First-principles data

When RbFeSiO4 [P312] is calculated with DFT-r2SCAN, the calculated band gap is 3.0 eV. When In2NiGeO6 [P1] is calculated with r2SCAN+U, the calculated band gap is 2.1 eV. When Ca2Ge2O8 [P-1] is calculated with DFT-r2SCAN, the calculated band gap is 1.0 eV. When Fe2Se3 [Pmmn] is calculated with DFT-HSE06, the calculated band gap is 1.5 eV. We ran DFT-r2SCAN on β-CaB4O7 and found that its calculated band gap is 7.1 eV. We ran DFT-r2SCAN on Ti2Zr2Fe3Li2Na3O15 [P321] and found that its calculated band gap is 1.4 eV. When Mg4Si2O7(OH)2·H2O [Imm2] is calculated with DFT-HSE06, the calculated band gap is 6.2 eV. We ran DFT-r2SCAN on Nb4Si3 [P2_1/c] and found that its calculated band gap is 0.0 eV. When AlB3C3 [C2/m] is calculated with DFT-HSE06, the calculated band gap is 2.3 eV. We ran DFT-HSE06 on MgYCl4 [P-3m1] and found that its calculated band gap is 1.1 eV. We ran DFT-HSE06 on CuBe2GaTe4 [I-4] and found that its calculated band gap is 1.6 eV. We ran r2SCAN+U+rVV10 on NiZrSnO6 [Pna21] and found that its calculated band gap is 1.3 eV. When MgTe [P6_3/mmc] is calculated with r2SCAN+rVV10, the calculated band gap is 1.4 eV. Experiment gives MgTe (phase not stated) a band gap of 3.6 eV. When Hf7SiO16 [P1] is calculated with GW (G0W0@r2SCAN), the calculated band gap is 6.7 eV. We ran DFT-r2SCAN on Ba3MoS6 [P-1] and found that its calculated band gap is 0.7 eV. When Co4B6O13 [I-43m] is calculated with r2SCAN+U, the calculated band gap is 3.6 eV. We ran DFT-r2SCAN on Nb5Si2 [Cmce] and found that its calculated band gap is 0.0 eV. We ran HSE06+D3 on SnFeSe3 [P-1] and found that its calculated band gap is 1.0 eV. When Mo2NiO4 [Cc] is calculated with r2SCAN+U, the calculated band gap is 2.0 eV. We ran DFT-r2SCAN on Pt4Ge [Cmcm] and found that its calculated band gap is 0.0 eV. We ran DFT-HSE06 on Y3CaK3Te7 [P3m1] and found that its calculated band gap is 1.1 eV. When Ti3PdO8 [Pmmm] is calculated with DFT-HSE06, the calculated band gap is 1.5 eV. We ran r2SCAN+rVV10 on Sn2TiO4 [P2_1/c] (non-spin-polarized) and found that its calculated band gap is 1.4 eV. When Sn2TiO4 (P42/mbc) is measured, the optical gap is 1.5 eV (roughly, the onset of the photovoltage, at an unstated temperature, by surface photovoltage spectroscopy, on a powder). We ran r2SCAN+U on Cu3B2O6 [P2_1/c] and found that its calculated band gap is 1.8 eV. Experimentally, Cu3B2O6 (P-1) has a band gap of 2.16 eV.